MS2 gives vacancy-ordered double perovskite cesium tellurium bromide a unit-cell parameter a of 11.092 Å. Experiment gives it a = 10.873 Å (diffraction).

LDA gives zircon-type ytterbium orthovanadate (remark: the same as without the splitting, since it is a metal in LDA) a highest vibrational frequency at Γ including longitudinal-transverse optical splitting of 914 cm⁻¹.